First-principles data

Task: estimate the PET-OMAD-S (machine-learned potential) result for Pt$_{5}$Al$_{3}$ (Pbam).
Answer: formation energy per atom -0.91 eV/atom
Experiment gives Pt5Al3 (Pbam) a formation enthalpy of -704 kJ/mol (quoted from the de Boer and Pretorius compilations).

Task: estimate the PET-OMat-S (machine-learned potential) result for Ti$_{2}$Ni$_{4}$CdGa (P4/mmm).
Answer: C$_{44}$ 51.37 GPa, ν$_{VRH}$ 0.381, aggregate compressional wave velocity V$_{P}$ 4.943 km/s, polycrystalline shear wave velocity 2.164 km/s and elastic Debye temperature θ$_{D}$ 304.7 K

Task: estimate the SevenNet-0 (machine-learned potential) result for Sc$_{6}$IrCo$_{5}$ (Cmmm).
Answer: cell volume per atom 15.6 Å^3/atom

Q: What does BLYP give for CaRu$_{2}$BSi$_{2}$ (P4/mmm)?
A: The mean density of states in a window of roughly ±0.2 eV centred on E$_{F}$ is 0.335 states/eV per atom.

Q: What does GLLB-SC give for Pb4H6Cl10Si4 (P-1) (-3.6% uniaxial strain along [100]) (remark: doubtful)?
A: The hole effective mass m$_{h}$* harmonically averaged over directions is 7.058 m_e.

Task: estimate the DFT (PBEsol) result for NaSrHfNbO6 (P4/nmm).
Answer: formation energy per atom -3.02 eV/atom

Q: What does DFT-LDA give for ordered Li$_{0.5}$K$_{0.5}$PbCl$_{3}$ (R3)?
A: The electron effective mass m* is 0.90 m_e.

Task: estimate the r2SCAN+rVV10 result for ordered CdPb$_{2}$I$_{5.5}$Br$_{0.5}$ (Pm).
Answer: hole effective mass m$_{h}$* harmonically averaged over directions 1.223 m_e, Hill-averaged shear modulus G$_{H}$ 7.27 GPa, Hill Young's modulus E$_{H}$ 18.89 GPa and ν$_{VRH}$ 0.300

Q: What does HSE06 hybrid DFT give for Ti$_{2}$Te (P6$_{3}$/mmc)?
A: The mean density of states in a window of roughly ±0.2 eV centred on E$_{F}$ is 0.483 states/eV per atom, the Hill-averaged shear modulus G$_{H}$ is 61.17 GPa, the Hill Young's modulus E$_{H}$ is 154.4 GPa, the C$_{11}$ is 155.1 GPa, the C$_{12}$ is 66.77 GPa and the C$_{13}$ is 78.50 GPa.

Task: estimate the MACE-MPA-0 (machine-learned potential) result for ordered Mg$_{0.4}$Cd$_{0.4}$Zn$_{0.2}$Se (R3m).
Answer: C$_{44}$ 28.28 GPa, ν$_{VRH}$ 0.317, aggregate compressional wave velocity V$_{P}$ 4.155 km/s, polycrystalline shear wave velocity 2.152 km/s and elastic Debye temperature θ$_{D}$ 257.1 K

Task: estimate the DFT (PBEsol) result for SmIr3B (Pm-3m).
Answer: C$_{44}$ 73.97 GPa, largest atomic spin magnetic moment 5.133 Bohr magnetons, ν$_{VRH}$ 0.314, aggregate compressional wave velocity V$_{P}$ 4.665 km/s, polycrystalline shear wave velocity 2.429 km/s and elastic Debye temperature θ$_{D}$ 328.8 K

Task: estimate the DFT (PBEsol) result for MoNi$_{3}$Cu$_{4}$ (P$\bar{4}$m2) (on the lattice of CoNi3Cu4).
Answer: computed VBM–CBM gap 0.00 eV

Task: estimate the SCAN result for ordered Cd$_{0.25}$Hg$_{0.5}$Zn$_{0.25}$O (Cmmm) (remark: doubtful: it includes the strain energy of another functional's geometry).
Answer: formation energy per atom -0.72 eV/atom

Task: estimate the mBEEF result for Zn2GeSnAs4 (I-42m) (remark: doubtful: it includes the strain energy of another functional's geometry).
Answer: formation energy per atom -0.21 eV/atom

Q: What does evGW0@PBEsol give for wurtz-kesterite copper zinc silicon sulfide (-1.5% biaxial strain in the (001) plane)?
A: The computed VBM–CBM gap is 2.82 eV.
In experiments on unstrained Cu2ZnSiS4 (phase not stated), the optical gap is 3.25 eV (300 K, unpolarized light, optical absorption).

Q: What does PET-MAD-S 1.6 (machine-learned potential) give for ordered Sr$_{0.5}$Ca$_{0.5}$P$_{2}$ (C2) (remark: without LO-TO splitting)?
A: The highest optical phonon frequency at Γ is 410 cm⁻¹.

Q: What does DFT (PBEsol) give for PuGa (I4/mmm) (+1.5% uniaxial strain along [110])?
A: The mean density of states in a window of roughly ±0.2 eV centred on E$_{F}$ is 2.309 states/eV per atom, the DOS spin polarization near E$_{F}$ is 81.85 %, the largest atomic spin magnetic moment is 5.253 Bohr magnetons, the E$_{strained}$ − E$_{unstrained}$ is 1.057 meV per atom and the axial stress under uniaxial loading (tensile positive) is 1.104 GPa.

Q: What does DFT (PBEsol) give for CoNi$_{4}$Ru$_{2}$Al$_{4}$ (P3m1) (+0.75% shear strain between [11-20] and [1-100])?
A: The mean density of states in a window of roughly ±0.4 eV centred on E$_{F}$ is 0.947 states/eV per atom, the DOS spin polarization near E$_{F}$ is -8.87 %, the largest atomic spin magnetic moment is 0.298 Bohr magnetons, the E$_{strained}$ − E$_{unstrained}$ is 0.146 meV per atom and the shear stress τ is 0.494 GPa.

Q: What does LAK give for BaSr3Hf4O12 (Amm2) (remark: doubtful)?
A: The hole effective mass m$_{h}$* harmonically averaged over directions is 1.973 m_e.

Task: estimate the DFT (PBEsol) result for Au$_{6}$NiBi (P4/mmm) (on the lattice of Pd6NiBi).
Answer: nearest-neighbor distance averaged over all atoms 2.694 Å and mean Au-site bond distance (CN = 12) 2.783 Å

Task: estimate the TASK result for ordered AlP$_{0.6}$As$_{0.4}$ (C2).
Answer: computed minimum direct band gap 2.808 eV

Q: What does r2SCAN+D3(BJ)-ATM give for ScNaSnS$_{4}$ (Imma)?
A: The computed minimum direct band gap is 0.915 eV.

Q: What does DFT (PBEsol) give for SrS (Pm-3m) (at 4.5 GPa)?
A: The computed minimum direct band gap is 1.717 eV.
When SrS (NaCl structure, Fm-3m) at ambient pressure is measured, the smallest direct gap is 4.83 eV (2 K, at X).

Q: What does DFT (PBEsol) give for Y$_{3}$Ni$_{2}$Ag$_{3}$ (P$\bar{6}$2m) (-1% biaxial strain in the (0001) plane)?
A: The cell volume per atom is 19.4 Å^3/atom.

Task: estimate the r2SCAN meta-GGA result for YNb$_{2}$Ru$_{3}$ (P4/mmm).
Answer: a 3.165 Å, lattice parameter c 10.36 Å, ρ$_{calc}$ 9.252 g/cm³ and nearest-neighbor distance averaged over all atoms 2.736 Å

Task: estimate the r2SCAN meta-GGA result for RuAl$_{2}$ (Fddd) (+2% biaxial strain in the (001) plane).
Answer: a 4.801 Å, cell parameter along the b axis 8.139 Å, lattice parameter c 8.699 Å, ρ$_{calc}$ 6.059 g/cm³, nearest-neighbor distance averaged over all atoms 2.563 Å and minimum first-shell coordination distance d$_{min}$ of Ru 2.563 Å
Experiment gives RuAl2 (orthorhombic TiSi2 type, Fddd) a = 8.011, b = 4.716, c = 8.788 Å (ceramic, powder XRD, on the paper's own axes). Experiment gives unstrained RuAl2 (Fddd) a density of 6.206 g/cm³ (X-ray).

Task: estimate the DFT (PBEsol) result for Zr$_{4}$Pd$_{4}$In$_{2}$BiSb (I$\bar{4}$) (+0.5% biaxial strain in the (001) plane).
Answer: E$_{strained}$ − E$_{unstrained}$ 0.612 meV per atom and half-trace of the in-plane stress tensor (compression negative) 0.940 GPa

Q: What does GLLB-SC give for ordered BeS$_{0.5}$Se$_{0.5}$ (I$\bar{4}$2d)?
A: The hole effective mass m$_{h}$* harmonically averaged over directions is 0.617 m_e.

Task: estimate the DFT-LDA result for galena (lead sulfide).
Answer: cell volume per atom 25.0 Å^3/atom
When PbS (Fm-3m) is measured, the volume is 25.86 Å³/atom (120 K, diffraction).

Q: What does PBEsol+D3(BJ) give for C$_{22}$H$_{18}$O$_{2}$ (P$\bar{1}$) (at 2 GPa) (remark: doubtful)?
A: The hole effective mass m$_{h}$* harmonically averaged over directions is 3.775 m_e.

Q: What does optPBE-vdW give for VS (vanadium monosulfide) (Fm$\bar{3}$m) (remark: not the ground state; doubtful: it includes the strain energy of another functional's geometry)?
A: The formation energy per atom is -0.69 eV/atom.
In experiments on VS (phase not stated), the formation enthalpy is -188 kJ/mol, or -0.974 eV/atom (298 K).

Task: estimate the DFT (PBEsol) result for Zr$_{5}$Rh$_{4}$Co (P4/mmm).
Answer: formation energy per atom -0.66 eV/atom